Calculated properties

Y2MgRh2 (P4/mbm) by DFT-PBEsol → average volume per atom 20.5 Å3/atom
SiSe2 (Pna21), (010) surface by DFT-r2SCAN → surface formation energy 0.49 J/m^2
YAl$_3$Te$_6$ (P2/m) by r2SCAN+rVV10 → average volume per atom 33.1 Å3/atom
CsDyMgSe$_3$ (Cmcm) by DFT-r2SCAN → modulus of rigidity (G) 16 GPa, Young modulus 40 GPa
Cd6ZnSb2Te4 (C2) by r2SCAN+rVV10 → modulus of rigidity (G) 15 GPa, Young modulus 40 GPa
CaIn$_2$SnN$_4$ (Pmn2$_1$), (110) slab by r2SCAN+rVV10 → ionisation energy 4.27 eV
ZnSnTeO$_6$ (P312) by DFT-r2SCAN → average volume per atom 11.7 Å3/atom
KSc$_5$O$_2$ (P$\bar{6}$m2) by DFT-r2SCAN → modulus of rigidity (G) 46 GPa, Young modulus 114 GPa
IrOs2O6 (Pbcn), (211) surface by DFT-r2SCAN → surface formation energy 1.52 J/m^2
Ba$_7$Sr$_6$Hg(O$_2$)$_{14}$ (P1) by DFT-r2SCAN → bulk modulus K 74 GPa
AgTaWO$_6$ (R3) by DFT-HSE06 → theoretical E$_g$ 3.34 eV
strontium tetraborate (P2$_1$2$_1$2) by DFT-r2SCAN → ΔH$_f$ -2.81 eV per atom [experimental value: SrB4O7 (orthorhombic, Pmn21): formation enthalpy -3332.6 kJ/mol (298 K)]
CrHf$_2$N$_4$ (P6$_3$/mmc), neutral N vacancy, N-rich growth conditions by DFT-r2SCAN → formation energy E$_f$ 0.68 eV
K$_3$PtSc$_3$Se$_5$ (Cm) by a learned potential, on a structure that the potential relaxed and DFT didn't → MLIP-relaxed volume (no DFT relaxation) 25.31 Å3/atom, energy of formation ΔE$_f$ from a machine-learned interatomic potential at the geometry optimized with that potential rather than DFT -1.586 eV per atom, machine-learned force field energy above the hull of competing phases (MLFF-optimised geometry, not optimised by DFT) 139 meV atom⁻¹
BPS4 (P21) by r2SCAN+rVV10 → average volume per atom 20.1 Å3/atom [experimental value: BPS4 (I222): volume 22.15 Å³/atom (diffraction)]
MgZrN$_2$ (R$\bar{3}$m) by r2SCANh → theoretical minimum direct band gap 3.17 eV, theoretical electronic band gap E$_g$ with SOC included 2.06 eV, density 5.22 g/cc, E$_{hull}$ (compound itself excluded from the hull) 12 meV atom⁻¹